Simulation summary

Formula	Space group	System	Method	Remark	Result	measured
Ni3In2S2	R-3m	Ga substituting for In (6-fold site), 1 in 8	GGA-PBE	-	DOS within ~0.4 eV of E_F 0.497 states/eV per atom	-
WNbS₄	P-6m2, #187	neutral V_Nb defect, supercell size: 24 atoms	PBE+D3(BJ)	-	DOS within ~0.4 eV of E_F 0.280 states/eV per atom	-
D023 HfAl3	I4/mmm	-	LDA	-	DOS within ~0.4 eV of E_F 0.280 states/eV per atom	-
Ti2AlC MAX phase	P63/mmc	-	PW91	-	DOS within ~0.4 eV of E_F 0.387 states/eV per atom	-
ordered Sn₀.₁₂₅Ge₀.₈₇₅	Amm2, #38	neutral V_Ge defect (site 5 of 5), supercell size: 32 atoms	GFN1-xTB (tight binding)	-	DOS within ~0.4 eV of E_F 0.259 states/eV per atom	-
TiPdGe	P31m	neutral C interstitial, 27-atom cell	GGA-PBEsol	-	DOS within ~0.4 eV of E_F 0.582 states/eV per atom	-
W₂MoN₃	P31c, #159	Sn_W defect (site 1 of 2), substituted fraction x = 1/12	optB88-vdW	-	DOS within ~0.4 eV of E_F 0.450 states/eV per atom	-
copper diselenide	Pa-3, #205	neutral V_Se defect, supercell size: 24 atoms	rVV10	-	DOS within ~0.4 eV of E_F 0.569 states/eV per atom	-
W₂Ta₄CN₅	Pm, #6	-	GGA-PBEsol	-	DOS within ~0.4 eV of E_F 0.322 states/eV per atom	-
Y₆GaC₂Pb	P4/mmm, #123	-	GGA-PBE	-	DOS within ~0.4 eV of E_F 0.291 states/eV per atom	-
Ta2NbAsC2	Pm	-	r²SCAN	-	DOS within ~0.4 eV of E_F 0.517 states/eV per atom	-
Ni3Ag3Sn2	P-4m2	Fe substituting for Ni (site 2 of 3), 16.7% Fe	GGA-PBEsol	-	DOS within ~0.4 eV of E_F 0.598 states/eV per atom; near-E_F spin polarization -13.08 %; total spin moment per cell 2.393 μB; largest on-site spin moment 2.385 μB	-
Ga3AsSb2	P3m1	-	LDA	-	DOS within ~0.4 eV of E_F 0.064 states/eV per atom	-
PdCo₃Fe₄	Im-3m, #229	-	r²SCAN	-	DOS within ~0.4 eV of E_F 0.643 states/eV per atom; near-E_F spin polarization -57.83 %; largest on-site spin moment 3.106 μB	-
Nb2W2Mo	Cm	Zr substituting for Nb (8-fold site), 16.7% Zr	vdW-DF-C09	-	DOS within ~0.4 eV of E_F 0.655 states/eV per atom	-
Mo₆TaTi	P4/mmm, #123	Zr_Ti defect, substituted fraction x = 1/4	GGA-PBE	-	DOS within ~0.4 eV of E_F 0.645 states/eV per atom	-
Ge₅C	P-62m, #189	-	rev-vdW-DF2	-	DOS within ~0.4 eV of E_F 0.083 states/eV per atom	-
fcc iridium	-	-	PW91	-	DOS within ~0.4 eV of E_F 1.008 states/eV per atom; isotropic shear modulus μ (Hill approximation) 205.7 GPa; Young's modulus (Voigt–Reuss–Hill average) 513.3 GPa; elastic tensor component C11 546.5 GPa; elastic tensor component C12 235.4 GPa; elastic tensor component C44 248.0 GPa	shear modulus = 214 GPa, Young's modulus = 528 GPa (fcc, 293 K), C11 = 580 GPa (single crystal, 300 K), C12 = 242 GPa (single crystal, 300 K), C44 = 256 GPa (fcc, 298 K)
TaWN2	Pmm2	-	GGA-PBEsol	-	DOS within ~0.4 eV of E_F 0.381 states/eV per atom	-
Si4Ge3C	P-43m	P substituting for Ge, 1 in 12	LDA	-	DOS within ~0.4 eV of E_F 0.128 states/eV per atom	-
C15 Ir₂Y	Fd-3m, #227	Co_Ir defect, substituted fraction x = 1/16	GGA-PBEsol	-	DOS within ~0.4 eV of E_F 0.770 states/eV per atom	-
AlNiCo₂	I4/mmm, #139	-	vdW-DF-cx	-	DOS within ~0.4 eV of E_F 1.216 states/eV per atom; near-E_F spin polarization -58.74 %; largest on-site spin moment 1.200 μB	-
β-SrSi2	I41/amd	Ba substituting for Sr, 1 in 10	r²SCAN	-	DOS within ~0.4 eV of E_F 0.290 states/eV per atom	-
PdNiSi2	Pmn21	Ag substituting for Pd, 1 in 8	r²SCAN	-	DOS within ~0.4 eV of E_F 0.290 states/eV per atom	-
ordered Ta₀.₇₅Nb₀.₂₅S₂	P-3m1, #164	-	r²SCAN+SOC	-	DOS within ~0.4 eV of E_F 0.467 states/eV per atom	-
cubic Laves phase Mo₂Hf	-	Zr_Hf defect, substituted fraction x = 1/8	GGA-PBEsol	-	DOS within ~0.4 eV of E_F 0.577 states/eV per atom	-
WTaS₄	-	La_Ta defect in a sheet, substituted fraction x = 1/6	GGA-PBEsol	-	DOS within ~0.4 eV of E_F 0.369 states/eV per atom	-
theta-Ga₂Cu	-	Al_Ga defect, 25% Al substitution	r²SCAN	-	DOS within ~0.4 eV of E_F 0.229 states/eV per atom	-
β-MgAgSb	-	neutral V_Ag defect, supercell size: 24 atoms	GGA-PBE	-	DOS within ~0.4 eV of E_F 0.308 states/eV per atom	-
AlCuAg	Imm2, #44	-	TPSS	-	DOS within ~0.4 eV of E_F 0.226 states/eV per atom	-
TaNb3C2N2	Pmm2	O substituting for N (next to 6 Nb), 12.5% O	GGA-PBEsol	-	DOS within ~0.4 eV of E_F 0.486 states/eV per atom	-
CoFeCrSi	F-43m, #216	-	PW91	doubtful	DOS within ~0.4 eV of E_F 0.956 states/eV per atom; near-E_F spin polarization -0.37 %; largest on-site spin moment 2.230 μB	-